Computed values

Crystal & Space group & Case & Functional & Remark & Result & experiment \\
\hline
SrSbS3 & #9 & - & HSE06 & - & theoretical E_g 2.40 eV & - \\
11-µm-thick zinc-blende SiC drift layer with a doping concentration of 7×10¹⁵ cm⁻³ & - & - & VASP (PBE) & an upper limit & log10 of the tunneling current at the breakdown voltage -20 A/cm² & - \\
ZrSb & Cmcm & (010) surface & r2SCAN & - & surface energy γ 0.91 J/m2 & - \\
SrGa4 & I4/mmm & (110) surface & PBE & - & work function 3.59 eV & - \\
ZrPtAu & #63 & - & r2SCAN & - & atomic volume 18.1 Å3/atom & - \\
InAs with 47% GaAs, doped with 10^16.1 cm⁻³ Be, grown at 500 °C with anion share 0.2 and 10^−1 bar of hydrogen, annealed at 400 °C & - & - & VASP (PBEsol with hybrid band edges) & an upper limit & log10(compensating charge concentration [cm^-3]) 12 & - \\
Ag3VTe4 & P-43m & - & r²SCAN+rVV10 & - & formation enthalpy -0.15 eV per atom & - \\
Ba2CuO2Cl & #166 & - & r2SCAN & - & atomic volume 25.0 Å3/atom & volume = 24.99 Å³/atom (diffraction) \\
KInClF3 & #63 & - & HSE06 & - & theoretical E_g 5.73 eV & - \\
KNdTi2O6 & #38 & - & r2SCAN & - & formation enthalpy -3.25 eV per atom & - \\
LaGeBO5 & P31 & - & HSE06 & - & theoretical E_g 6.09 eV & - \\
GaSe with 10^17.5 beryllium dopant atoms per cubic centimetre, synthesized at 900 °C with the anion share set to 0 & - & - & our DFT code (r²SCAN) & in holes, at the solubility limit & base-10 logarithm of the doping limit per cm³ 17.18 & - \\
Y2Pd2In & #127 & - & r2SCAN & - & volumetric mass density 7.63 g/cm^3; energy relative to competing phases -12 meV/atom; cohesive energy per atom 4.69 eV per atom; density of states at the Fermi energy 0.51 per eV per atom & - \\
TlCu5Se3 & #123 & - & r2SCAN & - & net spin moment 0.00 μB per atom & - \\
Pt3Cd2Ge (0001) surface & #166 & - & RPBE & - & adsorption energy of atomic hydrogen at the GGA-RPBE level -0.13 eV; adsorption energy of CH3 calculated with the RPBE functional 0.76 eV; energy of adsorption of H minus that of CH3 using the Hammer–Hansen–Nørskov revised PBE (RPBE) functional -0.89 eV & - \\
Sc3Si2 & #127 & - & r2SCAN & the magnetic order is undecided & net spin moment 0.12 μB per atom & - \\